First-principles data

Compound & Space group & measured & Method & Remark & Result \\
\hline
LiDySe2 & R-3m & - & DFT-r2SCAN & 4f levels left out & pressure derivative of the band gap -95.0 meV/GPa; computed band gap volume deformation potential 4.15 eV; computed derivative of the smallest direct gap with respect to ln V 2.22 eV; bulk modulus (K) 43.7 GPa \\
monoclinic manganese(II) tetrafluoroborate & No. 12 & - & r²SCAN+U+rVV10 & - & pressure derivative of the band gap 93.3 meV/GPa; computed band gap volume deformation potential -1.46 eV; computed derivative of the smallest direct gap with respect to ln V -1.63 eV; d ln M/d ln V 0.00; bulk modulus (K) 15.7 GPa \\
trigonal Cu2ScAlO4 & No. 164 & - & DFT-r2SCAN & - & pressure derivative of the band gap 16.1 meV/GPa; computed band gap volume deformation potential -2.49 eV; computed derivative of the smallest direct gap with respect to ln V 2.17 eV; bulk modulus (K) 154 GPa \\
Li2W2O7 & P-1 & - & DFT-r2SCAN & - & pressure derivative of the band gap -17.3 meV/GPa; computed band gap volume deformation potential 1.07 eV; computed derivative of the smallest direct gap with respect to ln V 0.94 eV; bulk modulus (K) 61.8 GPa \\
Sr2BiGaO6 & I4/m & - & DFT-r2SCAN & - & pressure derivative of the band gap 44.0 meV/GPa; computed band gap volume deformation potential -6.42 eV; computed derivative of the smallest direct gap with respect to ln V -6.82 eV; bulk modulus (K) 146 GPa \\
orthorhombic Ca5NbN4F2 & No. 38 & - & DFT-r2SCAN & - & pressure derivative of the band gap 18.0 meV/GPa; computed band gap volume deformation potential -1.28 eV; computed derivative of the smallest direct gap with respect to ln V 2.07 eV; d ln M/d ln V 0.00; bulk modulus (K) 70.9 GPa \\
tetragonal SrAg2O2 & No. 141 & - & DFT-r2SCAN & - & pressure derivative of the band gap -4.2 meV/GPa; computed band gap volume deformation potential 0.27 eV; computed derivative of the smallest direct gap with respect to ln V 0.27 eV; bulk modulus (K) 64.7 GPa \\
C6H8O4Zn & P-1 & - & r²SCAN+rVV10 & - & pressure derivative of the band gap 33.9 meV/GPa; computed band gap volume deformation potential -0.65 eV; computed derivative of the smallest direct gap with respect to ln V -0.65 eV; bulk modulus (K) 19.1 GPa \\
MgMn2O4 & I41/amd & MgMn2O4 (tetragonal spinel, I41/amd): bulk modulus = 156 GPa (high-pressure synchrotron powder XRD) & r²SCAN+U & - & pressure derivative of the band gap -16.6 meV/GPa; computed band gap volume deformation potential 2.34 eV; computed derivative of the smallest direct gap with respect to ln V 2.43 eV; d ln M/d ln V 0.20; bulk modulus (K) 141 GPa \\
rhombohedral AlSiTe & No. 166 & - & r²SCAN+rVV10 & - & pressure derivative of the band gap -140 meV/GPa; computed band gap volume deformation potential 4.22 eV; bulk modulus (K) 30.1 GPa \\
tetragonal CaLa2Cu2O6 & No. 139 & - & DFT-r2SCAN & - & pressure derivative of the band gap 0.4 meV/GPa; computed band gap volume deformation potential -0.05 eV; computed derivative of the smallest direct gap with respect to ln V -0.38 eV; d ln M/d ln V 0.39; bulk modulus (K) 147 GPa \\
SrCaCrNbO6 & Pc & - & r²SCAN+U & - & pressure derivative of the band gap -4.5 meV/GPa; computed band gap volume deformation potential 0.80 eV; computed derivative of the smallest direct gap with respect to ln V 0.77 eV; d ln M/d ln V 0.21; bulk modulus (K) 179 GPa \\
monoclinic Mg2V3O8 & No. 12 & - & r²SCAN+U & - & pressure derivative of the band gap -15.4 meV/GPa; computed band gap volume deformation potential 2.23 eV; computed derivative of the smallest direct gap with respect to ln V 1.84 eV; d ln M/d ln V 0.83; bulk modulus (K) 145 GPa \\
AgC4N3 & Ima2 & - & r²SCAN+rVV10 & - & pressure derivative of the band gap -62.9 meV/GPa; computed band gap volume deformation potential 1.34 eV; computed derivative of the smallest direct gap with respect to ln V 1.34 eV; bulk modulus (K) 21.2 GPa \\
monoclinic In2P2S6 & No. 7 & - & r²SCAN+rVV10 & - & pressure derivative of the band gap -234 meV/GPa; computed band gap volume deformation potential 4.09 eV; bulk modulus (K) 17.5 GPa \\
orthorhombic CsNdHgSe3 & No. 63 & - & r²SCAN+rVV10 & 4f levels left out & pressure derivative of the band gap 22.6 meV/GPa; computed band gap volume deformation potential -0.56 eV; computed derivative of the smallest direct gap with respect to ln V -0.56 eV; bulk modulus (K) 25.0 GPa \\